According to rev-vdW-DF2, Hf3VS8 (space group R-3m) has a mean atomic volume of 21 Å^3/atom. When C26H8Br2F14N2O4 (P-1) at ambient pressure is measured, the volume is 11.57 Å³/atom (100 K, diffraction). According to SevenNet-l3i5+D3(BJ) (machine-learned potential), C₂₆H₈Br₂F₁₄N₂O₄ (space group P-1, no. 2) (under 1 GPa) has a mean atomic volume of 11 Å^3/atom. Experiment gives unstrained CsPbBr3 (Pnma) a volume of 39.83 Å³/atom (diffraction). According to DFT (PBEsol), cesium lead tribromide (CsPbBr₃) (space group Cmcm, no. 63) (under uniaxial strain of +2% in the [100] direction) has a mean atomic volume of 37 Å^3/atom. At the rev-vdW-DF2 level, vanadyl dibromide (VOBr₂) (space group Immm, no. 71) (antiferromagnetic order between adjacent (110) planes) shows a mean atomic volume of 21 Å^3/atom.